First-principles data

Formula, Space group, Case, Theory, Remark, Result, expt.
orthorhombic CuCoNi2Al4, "Pmmm, #47", -, DFT-PBEsol, -, formation energy -0.53 eV per atom, -
trigonal TiTa4NbC6, "P3m1, #156", "uniaxial ε_[0001] = +2.4%, ε_⊥ = 0", DFT-PBEsol, -, "density of states within about 0.4 eV of the Fermi level 0.323 states/eV per atom; energy relative to the unstrained cell 10.64 meV/atom; uniaxial stress, positive in tension 12.88 GPa", -
cubic PtLiSi, "F-43m, #216", -, SevenNet-l3i5 (machine-learned potential), -, volume 15.7 Å³ per atom, -
rhombohedral BaCaC2O6, "R-3m, #166", -, WC, doubtful: it includes the strain energy of another functional's geometry, formation energy -2.31 eV per atom, -
tetragonal Ba2TiVO6, "P4/mmm, #123", -, hybrid DFT (HSE06), -, net magnetic moment 0.10 μB per atom, -
orthorhombic PbTe, "Cmcm, #63", -, HSEsol, -, calculated smallest direct gap 1.331 eV, "PbTe (rocksalt, Fm-3m): smallest direct gap 0.32 eV (300 K)"
orthorhombic AuHO, "Aem2, #39", "biaxial ε_∥ = -1.6%, (100) plane", PBE+D3(BJ), doubtful: the gap is so narrow that the bands may be inverted, mean electron effective mass 0.67 electron masses, -
monoclinic TiSn3S4Se4, "C2/m, #12", "+3% biaxial strain parallel to (010), zero out-of-plane strain", DFT (r2SCAN), -, "energy relative to the unstrained cell 12.47 meV/atom; mean in-plane stress, positive in tension 2.637 GPa", -
orthorhombic TaMnSi, "Ima2, #46", -, DFT-PBE, -, lattice constant a 7.021 Å; lattice constant b 10.99 Å; lattice constant c 6.410 Å, -
orthorhombic NaLiFe2F6, "Amm2, #38", uniaxial strain ε = +1% along [001], DFT-PBEsol, -, longest distance from Fe to its first shell of neighbours 2.075 Å; mean transverse strain -0.327 %, -
MgZnO2, R3m, +1% biaxial strain in the (0001) plane, HSE06@PBE, -, calculated band gap 3.31 eV, "Mg0.5Zn0.5O (alloy): band gap 4.5 eV (film, metastable solid solution)"
cubic Al4PN3, "P-43m, #215", -, DFT-PBE, -, shear modulus (Hill average) 85.59 GPa; Young's modulus (Hill average) 214.6 GPa; elastic constant C11 217.9 GPa; elastic constant C12 109.0 GPa; elastic constant C44 116.0 GPa; Poisson's ratio (Hill average) 0.254, -
Ba3LaMn2O8, Amm2, -, PBE+U, -, largest spin moment on one atom 3.650 μB, -
orthorhombic ordered Sn0.5Ge0.5, "Imm2, #44", "biaxial ε_∥ = +1%, (001) plane", revTPSS, -, density of states within about 0.2 eV of the Fermi level 0.058 states/eV per atom, -
trigonal ordered AlP0.5As0.5, "P3m1, #156", "biaxial ε_∥ = +1%, (0001) plane", GFN1-xTB (tight binding), without LO-TO splitting, highest zone-center phonon frequency 384 cm⁻¹, -
tetragonal WSi2, -, uniaxial strain ε = +2.4% along [110], DFT-PBEsol, -, mean transverse strain -0.301 %, -
Eu6Zn23Si, Fm-3m, -, PBE+U, -, lattice constant a 13.29 Å, -
TaW6Mo, P2/m, +2% biaxial strain in the (001) plane, DFT-PBE, -, volume 16.6 Å³ per atom, -
monoclinic HgZn7SeTe7, "Pm, #6", uniaxial strain ε = +1% along [001], rSCAN, -, calculated band gap 0.93 eV, -
rhombohedral BaHgO2, "R-3m, #166", uniaxial strain ε = +1.6% along [1-100], DFT-PBE, -, lattice constant a 4.250 Å; lattice constant c 19.55 Å; density 6.088 g/cm³; mean distance to the nearest neighbour 2.184 Å; shortest distance from Hg to its first shell of neighbours 1.998 Å; longest distance from Hg to its first shell of neighbours 1.998 Å, "unstrained BaHgO2 (R-3m): a = 4.099, c = 19.355 Å (powder, diffraction)"
tetragonal MgTiCo6C2, "P4/mmm, #123", uniaxial strain ε = -1% along [100], DFT-PBEsol, "doubtful: the average over energy may be far from the value at the Fermi level itself, and can even change the other way", density of states within about 0.2 eV of the Fermi level 0.442 states/eV per atom, -
NaCl, -, uniaxial strain ε = +3% along [111], PBE+D3, -, static dielectric constant 7.0, unstrained NaCl (Fm-3m): static permittivity 6.12 (293 K)
InBNSb, P3m1, +1.2% biaxial strain in the (0001) plane, DFT (r2SCAN), -, volume 17.8 Å³ per atom, -
B1 CaS, -, -, DFT (r2SCAN), -, hole mass (harmonic mean over directions) 0.526 m_e; melting point 2727 K, melting point 2525 °C (cubic)
orthorhombic Sr3ZrHfTiO9, "Amm2, #38", -, DFT (LDA), -, mean electron effective mass 0.64 electron masses, -
cubic Si3N4, -, -, r2SCAN+D4, -, volume 8.2 Å³ per atom, "Si3N4 (P63/m): volume 10.39 Å³/atom (150 K, diffraction)"
TaNbN2, Pmmn, -, DFT-PBE, -, volume 10.8 Å³ per atom, -
β-BiI, "C2/m, #12", "biaxial ε_∥ = +0.5%, (100) plane", r2SCAN+D3(BJ), -, lattice constant a 14.77 Å; lattice constant b 4.400 Å; lattice constant c 10.66 Å; density 6.789 g/cm³; mean distance to the nearest neighbour 3.084 Å; shortest distance from I to its first shell of neighbours 3.113 Å, "BiI (C2/m): a = 14.359, b = 4.423, c = 10.481 Å (single crystal, 302 K, single-crystal X-ray diffraction, on the paper's own axes)"
tetragonal Nb2HfO6, "P4_2/mnm, #136", -, PET-OMat-S (machine-learned potential), -, elastic constant C44 75.33 GPa; Poisson's ratio (Hill average) 0.303; longitudinal speed of sound in a polycrystal 7.067 km/s; transverse speed of sound in a polycrystal 3.757 km/s; elastic Debye temperature 538.8 K, -
CrWN2, P-62m, -, MACE-MPA-0 (machine-learned potential), -, volume 9.1 Å³ per atom, -
ordered W0.5Mo0.5Te2, -, "isolated sheet, uniaxial Δa/a_0 = -1%, with a the shortest lattice vector", DFT-PBE, -, calculated band gap 0.00 eV, -
Hf3TiC4, Pmmm, -, PET-OMAD-S (machine-learned potential), -, formation energy -0.95 eV per atom, -